DFT results

V2CSi (R-3m), biaxially strained by +2.25% in the (0001) plane, cell otherwise fixed / PW91 (remark: doubtful: the average over energy may be far from the value at the Fermi level itself, and can even change the other way) / density of states within about 0.2 eV of the Fermi energy: 1.036 states/eV per atom
wurtzite AlAs / DFT-PBE / cell volume per atom: 24 Å³ per atom; vs experiment: AlAs (F-43m): volume = 22.67 Å³/atom (diffraction)
Fe3Au3O8 (R32) / DFT-PBE / net magnetization: 0.6 μ_B/atom
Sb2O3 (Fdd2) / DFT-PBE / calculated density: 3.616 g cm⁻³ / cell parameter along the c axis: 5.016 Å / average of the 4 shortest interatomic distances from the Sb site: 2.379 Å; vs experiment: Sb2O3 (valentinite, Pccn): density = 5.76 g/cm³ (printed as specific gravity)
CuAlCl4 (P2/m) / PBE+D3(BJ) / cell volume per atom: 21 Å³ per atom; vs experiment: CuAlCl4 (Pna21): volume = 25.06 Å³/atom (293 K, diffraction)
LaAg2 (Imma), +3% biaxial strain parallel to (010) / DFT-PBEsol / cell volume per atom: 24 Å³ per atom
TiSi2O6 (C2) / DFT-PBE (remark: doubtful) / direction-averaged hole mass mh (harmonic mean): 2.646 m₀
rhombohedral Sb, P = 4.5 GPa / DFT-PBEsol (remark: without LO-TO splitting) / highest-frequency Γ mode without LO–TO splitting: 113 cm⁻¹; vs experiment: Sb (R-3m): highest zone-centre phonon = 150 cm⁻¹ (at room temperature, by Raman spectroscopy, on crystalline antimony of 99.999% purity)
InSc3O6 (R3), -2% biaxial strain parallel to (0001) / DFT-PBE / ΔE vs. the undeformed cell: 10.85 meV per atom / mean in-plane stress σ∥ (positive = tensile): -6.931 GPa
CdMnTe2 (P3m1) / DFT-PBE (remark: not the ground state) / cell volume per atom: 34 Å³ per atom
xifengite (Fe5Si3), -2% biaxial strain parallel to (0001) / DFT-PBE / a: 6.569 Å / cell parameter along the c axis: 4.734 Å / calculated density: 6.823 g cm⁻³ / average nearest-neighbor distance: 2.289 Å / shortest Fe–X distance (X in the first shell): 2.274 Å / first-shell Fe bond distance (max.): 2.832 Å; vs experiment: unstrained Fe5Si3 (D8_8, P63/mcm): a = 6.759, c = 4.72 Å; unstrained Fe5Si3 (Mn5Si3 type, P63/mcm): density = 6.46 g/cm³
alpha-Si3N4, biaxially strained by +1% in the (0001) plane, cell otherwise fixed / DFT-PBE / average nearest-neighbor distance: 1.749 Å / shortest N–X distance (X in the first shell): 1.743 Å / first-shell N bond distance (max.): 1.770 Å
A15 V3Co, -0.8% biaxial strain parallel to (001) / SevenNet-0 (machine-learned potential) / cell volume per atom: 12 Å³ per atom
Ge2ZrTiO6 (I4mm) / DFT-PBE / formation energy: -2.2 eV atom⁻¹
PbHgS2 (P3m1), lattice fixed to that of PbCdS2 / HSE06@PBE / calculated smallest direct gap: 1.682 eV
NaLiNb2O6 (R3) / HSE06@PBE / calculated energy gap: 5.1 eV
ilmenite CdSnO3, biaxially strained by +4.5% in the (11-20) plane, cell otherwise fixed / DFT-PBEsol / me*: 0.13 m₀
V2WMoS8 (P-6m2), -1.5% biaxial strain in the (0001) plane / rev-vdW-DF2 / cell volume per atom: 17 Å³ per atom
Ca2ZrTaO6 (P4/mmm) / MACE-MPA-0 (machine-learned potential) / bulk modulus B: 165 GPa
Au2AgSn (P-6m2) / DFT-PBEsol / cell volume per atom: 21 Å³ per atom
MnGe3SSe3 (R3m) / SevenNet-0 (machine-learned potential) (remark: doubtful: it relaxed to a cell whose proportions differ from the given one's by over 8%) / lowest zone-center optical phonon frequency (negative if imaginary): 15.17 cm⁻¹
NbWMoS6 (Cm), +2% biaxial strain in the (100) plane, other dimensions held / optB88-vdW / calculated energy gap: 0.0 eV
spinel LiTi2O4 (Fd-3m), +3% biaxial strain parallel to (001) / DFT-PBE / cell volume per atom: 11 Å³ per atom; vs experiment: unstrained LiTi2O4 (Fd-3m): volume = 10.55 Å³/atom (diffraction)
ZrVMn (Imma) / DFT-PBE / cell volume per atom: 15 Å³ per atom